Ta2Nb2CN in P3m1 by PET-OMat-S (machine-learned potential) -> B$_0$ 229 GPa
hexagonal Ge2 Pt6 S1 in P$\bar{6}$2m by GGA-PBEsol -> atomic volume 15 Å³/atom
orthorhombic Cs3 O2 S2 Ta1 in Imm2 by r²SCAN -> E$_f$ -2.0 eV per atom
tetragonal Ge3 Si1 Ti4 Zr4 in I4mm by GGA-PBEsol -> B$_0$ 139 GPa
trigonal C4 Hf1 Mo1 Si2 in P3m1, ε$_{biax}$ = +1% in the (0001) plane by r²SCAN -> atomic volume 13 Å³/atom
wurtzite CdTe in P63mc by LMBJ -> calculated energy band gap 1.7 eV [observed: CdTe (P63mc): band gap 1.47 eV (film, UV-Vis absorption)]
NbVMo2 in Fm-3m by DFT-LDA -> atomic volume 15 Å³/atom
trigonal MgSc$_2$C$_2$ (magnesium scandium carbide) in P$\bar{3}$m1 by GGA-PBEsol -> atomic volume 13 Å³/atom
tetragonal In$_2$Ga$_2$AlSb$_5$ (indium gallium aluminum antimonide) in I$\bar{4}$m2 by PET-OMAD-S (machine-learned potential) -> E$_f$ -0.1 eV per atom
rhombohedral Al1 As1 N1 Tl1 in R3m by r²SCAN -> B$_0$ 57 GPa
La4S2TeSeH4 in C2/m, -1.5% biaxial strain in the (010) plane by r²SCAN -> atomic volume 19 Å³/atom
Al2BiSbTe4 in P2/m by PET-OMAD-S (machine-learned potential) -> G$_H$ 18.90 GPa, VRH Young's modulus 50.78 GPa, Poisson's ratio (Hill) 0.344, aggregate compressional wave velocity V$_P$ 3.398 km/s, polycrystalline shear wave velocity 1.659 km/s, Debye temperature Θ$_D$ from the average sound velocity 184.8 K
tetragonal LaNb$_2$Al$_4$ intermetallic in I4/mmm by MACE-MPA-0 (machine-learned potential) -> second-order elastic constant C$_{44}$ 51.61 GPa, Poisson's ratio (Hill) 0.266, aggregate compressional wave velocity V$_P$ 5.879 km/s, polycrystalline shear wave velocity 3.319 km/s, Debye temperature Θ$_D$ from the average sound velocity 408.8 K
tetragonal PbGe$_9$ (lead germanide) in I$\bar{4}$m2 by r²SCAN -> atomic volume 24 Å³/atom
2H-WSe$_2$ in P6$_3$/mmc, strained +6.75% in shear between [1$\bar{1}$00] and [11$\bar{2}$0] by rVV10 (remark: without LO-TO splitting) -> top zone-centre optical mode 290 cm-1 [observed: unstrained WSe2 (P63/mmc): highest zone-centre phonon 310 cm⁻¹ (resonant Raman scattering)]
monoclinic Rb$_2$InAlS$_4$ (rubidium indium aluminum sulfide) in P2/m by SCAN -> hole eff. mass (directional harmonic avg.) 0.771 m_e
tetradymite-type Bi$_2$Te$_2$Se by PET-OMat-S+D3(BJ) (machine-learned potential) -> atomic volume 32 Å³/atom
tetragonal Cu$_3$In intermetallic in I4/mmm by r²SCAN -> DOS within ~0.2 eV of E$_F$ 0.264 states/eV per atom, average v$_F$ 12.87 10⁵ m/s
Sr2ThS4 in Cmmm by MGGAC (remark: doubtful) -> hole eff. mass (directional harmonic avg.) 1.670 m_e
CuGe2PdSr in I-4m2, at 8 GPa by SG4 -> calculated energy band gap 0.0 eV
Ca2AuAs in Fm-3m by r²SCAN -> atomic volume 24 Å³/atom
tetragonal MgY$_2$Ag intermetallic in P4mm by PET-OMat-S (machine-learned potential) -> G$_H$ 20.80 GPa, VRH Young's modulus 54.08 GPa, second-order elastic constant C$_{11}$ 68.65 GPa, second-order elastic constant C$_{12}$ 33.00 GPa, second-order elastic constant C$_{13}$ 38.17 GPa, second-order elastic constant C$_{33}$ 51.85 GPa
trigonal Pt2 Se3 Te3 Zr1 in P3m1 by BEEF-vdW -> E$_f$ -0.5 eV per atom
TlBiSe2 in R3m by PET-OMat-S (machine-learned potential) -> lowest ω$_{opt}$(Γ) (< 0 if imaginary) 35.00 cm-1
cubic ordered Ga$_{0.75}$Al$_{0.25}$N in P$\bar{4}$3m by DD-r2SCANH -> calculated lowest direct bandgap 4.099 eV [observed: Ga0.75Al0.25N (alloy, P63mc): band gap 3.95 eV (film, 106 nm, 300 K, spectroscopic ellipsometry)]
orthorhombic NbPd$_2$ intermetallic in Immm by PET-OMat-S (machine-learned potential) (remark: without LO-TO splitting) -> top zone-centre optical mode 186 cm-1
orthorhombic Ge1 Sc1 Se3 in Cmc2$_1$, ε$_{biax}$ = +1% in the (010) plane by r2SCAN+rVV10 -> distance from Se to its farthest first-shell neighbor 3.049 angstrom, strain along the (010) plane normal -0.805 %
orthorhombic YZn intermetallic in Cmcm, in the YAl lattice by PET-OMat-S (machine-learned potential) -> lowest ω$_{opt}$(Γ) (< 0 if imaginary) 87.48 cm-1
monoclinic Al1 As2 In3 Sb2 in C2, at a pressure of 1.5 GPa by DD-r2SCANH+SOC -> calculated lowest direct bandgap 0.881 eV
orthorhombic WAlS$_4$ (tungsten aluminum sulfide) in Cmmm, strained +5.4% in shear between [100] and [001] by optB88-vdW (remark: without LO-TO splitting) -> top zone-centre optical mode 457 cm-1
SnSi3 in R3m, +0.8% biaxial strain in the (0001) plane by r²SCAN -> strain energy 1.673 meV atom⁻¹, average in-plane stress (tensile positive) 1.397 GPa
MoSi2-type Ti$_2$Pd, ε$_{biax}$ = -1.5% in the (110) plane by r²SCAN -> lowest ω$_{opt}$(Γ) (< 0 if imaginary) 151.3 cm-1